First-principles data

Q: What does r²SCAN give for AuCsS (No. 63)?
A: The bulk modulus is 16 GPa.

Q: What does EAM (force field) give for Ta2CoAl3 (R-3m) (remark: doubtful: it relaxed to a cell whose proportions differ from the given one's by over 8%)?
A: The volume is 16.0 Å³/atom.

Q: What does MACE-MPA-0 (machine-learned potential) give for InNbTiHf (No. 99)?
A: The elastic constant C44 is 63.78 GPa, the Poisson's ratio (Hill average) is 0.327, the longitudinal speed of sound in a polycrystal is 4.264 km/s, the transverse speed of sound in a polycrystal is 2.160 km/s and the elastic Debye temperature is 266.2 K.

Q: What does r²SCAN give for BaCsCl₃ (No. 127) (remark: without LO-TO splitting)?
A: The highest zone-center phonon frequency is 219 cm-1.

Q: What does GGA-PBEsol give for MnSr₂O₂Cl₂ (No. 139)?
A: The elastic constant C13 is 31.47 GPa, the elastic constant C33 is 75.52 GPa, the elastic constant C44 is 25.52 GPa, the largest spin moment on one atom is 3.481 μB, the Poisson's ratio (Hill average) is 0.247 and the longitudinal speed of sound in a polycrystal is 4.697 km/s.

Q: What does vdW-DF2 give for SbSBr (No. 12) (under 4 GPa)?
A: The volume is 26.8 Å³/atom.
As measured, SbSBr (Pnma) at ambient pressure has a volume of 26.01 Å³/atom (diffraction).

Q: What does LDA give for NaAsS₂ (No. 6) (in the NaSbS₂ lattice)?
A: The theoretical smallest direct gap is 0.636 eV.
In experiments on unstrained NaAsS2 (P21/c), the band gap is 2.23 eV.

Task: estimate the DD-r2SCANH result for Ga₂SrO₄ (No. 4).
Answer: theoretical smallest direct gap 6.422 eV

Q: What does PBEsol+DMFT give for V2O5 (P-1)?
A: The largest lasting moment of a d shell in the paramagnet is 0.035 μB and the largest instantaneous moment of a d shell is 1.472 μB.

Task: estimate the GGA-PBEsol result for AlZnZr₂ (No. 139).
Answer: bulk modulus 110 GPa

Task: estimate the r2SCAN+rVV10 result for GaFe₂MoN (No. 123).
Answer: net magnetic moment 0.81 μB/atom

Q: What does r²SCAN give for InMn (No. 123) (remark: doubtful)?
A: The lowest optical phonon at the zone centre (negative if imaginary) is 133.7 cm⁻¹.

Task: estimate the TASK result for AlScO₃ (No. 11) (+3% biaxial strain parallel to (100), zero out-of-plane strain).
Answer: theoretical smallest direct gap 6.138 eV

Q: What does HSE06 give for ZnCd₄MgO₆ (No. 6)?
A: The formation energy is -1.31 eV/atom.

Q: What does GFN1-xTB (tight binding) give for ordered GaP₀.₆As₀.₄ (No. 44) (remark: without LO-TO splitting)?
A: The highest zone-center phonon frequency is 336 cm-1.

Q: What does LDA give for Li₂TeI₆ (No. 162)?
A: The volume is 32.0 Å³/atom.

Q: What does GAM give for ordered In₀.₂₅Al₀.₇₅Sb (No. 8)?
A: The formation energy is 0.28 eV/atom.

Q: What does HISS give for MgHg3ZnTe5 (R3m) (+1.2% uniaxial strain along [11-20])?
A: The volume is 33.3 Å³/atom.

Task: estimate the PBEsol+DMFT result for Ni₁₀AuAg (No. 12).
Answer: largest lasting moment of a d shell in the paramagnet 0.372 μB, largest instantaneous moment of a d shell 1.034 μB and mass enhancement of the quasiparticles 2.459

Task: estimate the GGA-PBEsol result for Al₆Ru₃Ti₂Hf (No. 44) (remark: doubtful).
Answer: hole mass (harmonic mean over directions) 0.583 m_e

Q: What does r²SCAN give for SrGeN2 (I-42d) (remark: without LO-TO splitting)?
A: The highest zone-center phonon frequency is 782 cm-1.

Q: What does GGA-PBEsol give for Sn₆S₅Se (No. 12)?
A: The formation energy is -0.46 eV/atom.

Task: estimate the HSE06 result for PtK₂Sb₂ (No. 63).
Answer: density 5.130 g/cm³, mean distance to the nearest neighbour 2.974 Å, lattice constant a 7.075 Å, lattice constant b 14.39 Å, lattice constant c 6.572 Å and mean distance from the Sb site to its 3 nearest neighbours 2.709 Å

Task: estimate the GGA-PBEsol result for Ru₄CN₂O (No. 10) (remark: without LO-TO splitting).
Answer: highest zone-center phonon frequency 552 cm-1